Simulation summary

At the r2SCANh level, double perovskite Ba2MgUO6 (ε_biax = +3% in the (111) plane) shows a calculated bandgap of 3.26 eV.

At the HSE06 hybrid DFT level, SrCaAg2F8 (I422) (remark: doubtful: a missing or small moment may come from starting with too little spin, or none) shows a calculated bandgap of 0.00 eV.

At the PBEsol+DMFT level, Sc6MnAs2 (P-62m) shows a calculated bandgap of 0.00 eV.

According to TM, A-type Y2O3 has a calculated bandgap of 4.13 eV. In experiments on Y2O3 (bixbyite, Ia-3), the band gap is 5.5 eV.

According to mBJ, HgZn3S2Se2 (R3m) has a calculated bandgap of 1.34 eV.

According to HSE06 hybrid DFT, TiNb2Mo9 (Immm) has a calculated bandgap of 0.00 eV.

At the HSE06 hybrid DFT level, In7PAs2Sb4 (R3m) shows a calculated bandgap of 0.00 eV.

At the mBEEF level, MgSnC2N4 (R-3m) shows a calculated bandgap of 2.38 eV.

At the GW (G0W0@PBEsol) level, wurtzite AlP (ε_biax = -2.25% in the (0001) plane) shows a calculated bandgap of 2.63 eV. Measurements on unstrained AlP (adamantine, F-43m) find a band gap of 2.41 eV (300 K).

At the HSE06+D3(BJ) level, NbPt3S3Se5 (P3m1) shows a calculated bandgap of 0.00 eV.

According to DFT (PBEsol), RuO2 (P42/mnm) (+6.75% shear strain between [100] and [001]) has a calculated bandgap of 0.00 eV. Measurements on unstrained RuO2 (rutile, P42/mnm) find a band gap of 0 eV (metallic, no gap).

At the r2SCAN meta-GGA level, Sc2AgMg (Cmcm) shows a calculated bandgap of 0.00 eV.